Compound, Symmetry, Case, experimental value, Method, Remark, Electron effective mass [m0]
Na₂TlAsO₄, "I4̄2m, tetragonal", in the unit cell of Na₂TlPO₄, -, DFT-HSE06, -, 0.67
YSc₂AlN₄, "Cm, monoclinic", -, -, SOGGA11, -, 0.29
BaSnO₃, "P2₁/m, monoclinic", -, "BaSnO3 (phase not stated): electron mass = 0.19 m_e (film, La-doped, extrapolated to conduction band minimum, IR spectroscopy and ellipsometry)", DFT-PBEsol, -, 0.47
monoclinic InNbO₄, -, -, -, DFT-PBEsol, -, 1.09
Sc₂Ge₂O₇, "C2/c, monoclinic", -, -, DFT-PBEsol, -, 0.57
Na₂SnMoN₄, "I4̄, tetragonal", -, -, DFT-r2SCAN, -, 0.52
Mg₃Hg₂S₄Se, "I4̄m2, tetragonal", -, -, revTPSS, -, 0.17
MgZn₂F₆, "P3̄1m, trigonal", -, -, r2SCAN+SOC, -, 0.50
MgLi₂GeS₄, "I4̄2m, tetragonal", in the unit cell of MgLi₂SnS₄, -, r2SCAN-L, doubtful, 0.67
beta-KrF₂, -, -, -, r2SCAN+D3(BJ), doubtful, 1.11
Sr₂SnF₈, "C2/m, monoclinic", -, -, DFT-PBEsol, -, 0.74
LaZrNO₂, "Pmma, orthorhombic", -, -, DFT-r2SCAN, -, 0.55
AgAlTiS4, C2, -, -, rSCAN, -, 0.90
C₁₀H₄Br₄N₂, "Cc, monoclinic", at 6 GPa, -, r2SCAN-L, -, 2.24
Ag₂SiO₃, "P2₁2₁2₁, orthorhombic", -, -, DFT-PBEsol, -, 0.58
Rb₃RhH₆, "Fm3̄m, cubic", at 3 GPa, -, LMBJ, -, 0.72
cubic CaSiO₃ perovskite, -, -, -, DFT-HSE06, -, 0.37
Ge₂N₂O, "Imm2, orthorhombic", -, -, DFT-PBEsol, -, 0.33
Sr₂SiO₄, "I4/mmm, tetragonal", -, -, vdW-DF-C09, -, 0.54
C₆H₆In₂F₂O₄, "P1̄, triclinic", at 0.5 GPa, -, HSE06+D3, -, 0.92
Bi₂O₂Se, "I4/mmm, tetragonal", -0.75% uniaxial strain parallel to [100], unstrained Bi2O2Se (I4/mmm): electron mass = 0.37 m_e (along c), LAK, doubtful: the result may have an error that comes from the set-up or the analysis, 0.20
AlBiO₃, "P3̄m1, trigonal", -, -, DFT-r2SCAN, -, 0.40
LiClF₆, "R3̄, rhombohedral", -, -, DFT (LDA), doubtful: it relaxed to a cell whose proportions differ from the given one's by over 8%, 3.62
BePbN2, I-42d, -, -, DFT-PBEsol, doubtful: the gap is so narrow that the bands may be inverted, 0.05
Al₂S₃, "I4₁md, tetragonal", -, -, mBEEF, -, 0.46
MoWN₄, "P6̄m2, hexagonal", "(112̄0) biaxial strain, ε = +1%", -, DFT-HSE06, -, 0.56
KNaCdSnS₄, "I4̄, tetragonal", [100]–[001] shear strain: +1.5%, -, LAK, -, 0.32
BaSr₂Sc₂O₆, "I4/mmm, tetragonal", -, -, DFT-r2SCAN, -, 1.06
MgCdSSe, "R3m, rhombohedral", -, -, DFT-HSE06, -, 0.19
CO, "Pnma, orthorhombic", at 2 GPa, -, r2SCAN+D3(BJ), -, 1.08
C₆H₆N₂O₂S, "P1̄, triclinic", -, -, r2SCAN+D3(BJ), -, 2.49
C30H36Br2N2O4, P-1, -, -, optB88-vdW, doubtful, 5.45